| Compound | Space group | Case | measured | Functional | Remark | Theoretical band gap [eV] |
|---|---|---|---|---|---|---|
| Ga₇InTe₈ | P3m1 | - | - | PBE+D3(BJ) | - | 0.21 |
| GeSi₁₁ | P-4m2 | under biaxial strain of +3.6% in the (001) plane, other dimensions fixed | - | PBE | - | 0.32 |
| GeSiO₄ | P-42₁m | (001) biaxial strain, ε = -1.2% | - | PBEsol | - | 3.11 |
| Ba2RuTaO6 | Fm-3m | - | - | r2SCAN+rVV10 | - | 0.00 |
| HfSTe | P3m1 | - | - | r2SCAN+rVV10 | doubtful: so small a gap may close between the k-points | 0.05 |
| Bi₂InAg | Immm | - | - | AM05 | - | 0.00 |
| HfZrSe₄ | P-4m2 | - | - | PBE0@PBE | - | 1.82 |
| Co2SnSi | Imm2 | - | - | PBE | - | 0.00 |
| Zr₂PbSrO₆ | I-42m | (001) biaxial strain, ε = +1.5% | - | HSE03 | - | 4.32 |
| B2 AgMg | Pm-3m | - | band gap 0 eV (metallic, no gap) | PBE+D3(BJ) | - | 0.00 |
| VPbO₃ | P4mm | FM spin arrangement | - | PBE+D3(BJ) | - | 0.00 |
| MoSSe | - | sheet | - | r2SCAN+rVV10 | - | 1.66 |
| Pb3Hg3STe5 | Pmmm | on the lattice of Pb3Sn3STe5 | - | r2SCAN | - | 0.00 |
| In₂Na₃F₅ | I4/mmm | - | - | HSE06 | - | 2.15 |
| MoN | P6₃/mmc | under biaxial strain of +3% in the (0001) plane, other dimensions fixed | unstrained MoN (P63mc): band gap 0 eV (a metal, no gap) | AM05 | - | 0.00 |
| Al₂ScLuO₆ | Imm2 | - | - | LDA | - | 3.74 |
| GeSi₄C₄Sn | P3m1 | (10-10) biaxial strain, ε = +2% | - | optB88-vdW | - | 0.00 |
| Zn₄SiGe₃N₈ | P1 | - | - | B3LYP | - | 3.55 |
| Co₅Ru₃ | Pmm2 | - | - | LDA | - | 0.00 |
| tetragonal WO₃ | P4/nmm | strained +4.5% in shear between [001] and [110] | unstrained WO3 (monoclinic): band gap 2.6 eV (approximate value) | HSE06@PBE | - | 2.18 |
| BiSbSeTe₂ | Cm | (001) biaxial strain, ε = +2% | - | r2SCAN0 | - | 1.20 |
| TaIrAl2 | I-4m2 | - | - | PBEsol | - | 0.00 |
| GeIn2S2Te2 | I-4m2 | - | - | RPBE | - | 0.00 |
| In₂SbBi | P4mm | (001) biaxial strain, ε = +2.25% | - | PBE+D3(BJ) | - | 0.00 |
| TaLiO₃ | Pnma | - | TaLiO3 (R3c): band gap 4.5 eV (UV absorption edge) | HSE06@PBE | - | 4.48 |
| SnZrPb₂Se₆ | Cm | strained +2.25% in shear between [100] and [010] | - | WC | - | 0.69 |
| ZnB4Ge | Pmmm | at 3 GPa | - | PBE | - | 0.00 |
| GaIn₃As₃Sb | Pm | constrained to the In₃GaP₃Sb lattice | - | r2SCAN+rVV10 | - | 0.00 |
| Zr₂La₂O₇ pyrochlore | - | - | - | HSE06 | - | 5.56 |
| In₄As₃P | P-43m | (001) biaxial strain, ε = +2.4% | - | PW91 | - | 0.00 |
| ZnHgCd₂Se₄ | P3m1 | - | - | PBE | doubtful: the gap is so narrow that the bands may be crossed or inverted | 0.06 |
| TiTaCoAl | Pmmm | +3.38% shear strain between [001] and [100] | - | PW91 | - | 0.00 |